Simulation summary

rock-salt ScSe (space group No. 225), iodine replacing selenium, substitution level 1/16 by GGA-PBEsol → density of states within about 0.4 eV of the Fermi energy 0.626 states/eV per atom
ordered Zr1.5Ti0.5TaGe2 (space group No. 38) by GGA-PBEsol → polycrystalline shear wave velocity 3.255 km/s, elastic Debye temperature θ_D 414.9 K
Yb3Si5 (space group No. 157), indium replacing silicon (3-fold site), substitution level 1/15 by revTPSS (remark: doubtful) → density of states within about 0.4 eV of the Fermi energy 0.413 states/eV per atom
B3P2Sb (space group No. 44), gallium replacing boron (next to 3 P and 1 Sb), substitution level 1/27 by r²SCAN+rVV10 → substitutional energy 1.08 eV
La2Ir3NiP4 (space group P-4m2), neutral P vacancy (site 1 of 3), 40-atom cell by r²SCAN → density of states within about 0.4 eV of the Fermi energy 0.539 states/eV per atom
perovskite SrIrO3 (space group Pnma), (100) surface, 8.4 Å film by HSE → computed bandgap energy 0.00 eV; vs observed: bulk SrIrO3 (Pnma): band gap = 0 eV (a metal, no gap)
TlGeVCl6 (space group P312) by r²SCAN+rVV10 → largest on-site spin moment 1.871 Bohr magnetons
RuCoNi2Si8 (space group No. 69) by r²SCAN → density of states within about 0.4 eV of the Fermi energy 0.273 states/eV per atom